TiNbNi₂Zn₂ [#164]
functional: r²SCAN+rVV10
volume: 13.2 Å³/atom

CmO [#225]
functional: TM
remark: not the ground state
volume: 14.9 Å³/atom

SrGeN2 [P21/c]
functional: hybrid DFT (HSE06)
volume: 15.2 Å³/atom

FeIr2Ni [I-4m2]
functional: DFT (PBEsol)
volume: 12.4 Å³/atom

fcc Pt
functional: MACE-MPA-0 (machine-learned potential)
volume: 15.7 Å³/atom
experiment: volume 15.08 Å³/atom (diffraction)

Zr₅Ti₃Au₂Ag₂ [#44]
functional: DFT (PBEsol)
volume: 19.1 Å³/atom

Ag₂Al [#15]
functional: DFT (r2SCAN)
volume: 16.5 Å³/atom

MgIrRhAl [#216]
functional: PET-OMat-S (machine-learned potential)
volume: 14.2 Å³/atom

Sr₂Ir₂CuSi₃ [#38]
functional: PET-OMat-S (machine-learned potential)
volume: 19.2 Å³/atom

Zr₃Se₄ [#12]
functional: DFT (r2SCAN)
volume: 22.8 Å³/atom

Au4Cu2Li3 [C2/m]
functional: DFT (r2SCAN)
volume: 14.7 Å³/atom

CuAg₂TaSSe₃ [#8]
functional: BEEF-vdW
volume: 28.3 Å³/atom

TiS [#109]
functional: SevenNet-0 (machine-learned potential)
volume: 14.9 Å³/atom
experiment: TiS (R-3m): volume 14.86 Å³/atom (diffraction)

Zr₄CrZn₃ [#123]
functional: DFT (r2SCAN)
volume: 18.0 Å³/atom

YZrBi [#139]
functional: DFT (PBEsol)
volume: 25.5 Å³/atom

Hg₂ZnCd₇S₄Se₆ [#8]
functional: Stillinger-Weber (force field)
volume: 26.1 Å³/atom